When CrFePd2P2 in P-62m is calculated with DFT-PBEsol, the DOS within ~0.4 eV of EF is 0.727 states/eV per atom, the spin polarisation of the electronic states near the Fermi level is -35.95 % and the maximum site-projected spin moment is 2.721 μB.
When PtNi3 in C2/m (non-spin-polarized) is calculated with RPBE (remark: doubtful), the DOS within ~0.4 eV of EF is 2.064 states/eV per atom.
When HfZrTi2N4 in Cmme is calculated with DFT-r2SCAN, the DOS within ~0.4 eV of EF is 0.379 states/eV per atom and the ΔE vs. I-4m2 order is -5.698 meV per atom.
When rhombohedral Bi in R-3m is calculated with RPBE (remark: doubtful), the DOS within ~0.4 eV of EF is 0.191 states/eV per atom.
When Sr3Fe2O5Br2 in I4/mmm (uniaxially strained by +0.75% along [001]) is calculated with PBE+D3(BJ), the DOS within ~0.4 eV of EF is 0.338 states/eV per atom, the spin polarisation of the electronic states near the Fermi level is -25.85 %, the maximum site-projected spin moment is 3.269 μB, the energy relative to the unstrained structure is 0.022 meV per atom and the tension-positive uniaxial stress is 0.254 GPa. Measurements on unstrained Sr3Fe2O5Br2 (I4/mmm) find an ordered moment of 4.08 μB (for Fe, 4 K, neutron powder diffraction).
We ran DFT-PBEsol on TaTiO4 in Pmmm and found that its DOS within ~0.4 eV of EF is 0.500 states/eV per atom, its spin polarisation of the electronic states near the Fermi level is 16.78 % and its maximum site-projected spin moment is 0.348 μB.
We ran DFT (LDA) on TaWMo2S8 in Pmm2 (uniaxially strained by -1.6% along [001]) and found that its DOS within ~0.4 eV of EF is 0.228 states/eV per atom.
When spinel ZnCr2S4 (lattice parameters set to ZnAl2S4 values) is calculated with DFT-PBEsol, the DOS within ~0.4 eV of EF is 0.203 states/eV per atom, the spin polarisation of the electronic states near the Fermi level is 90.62 % and the maximum site-projected spin moment is 2.868 μB.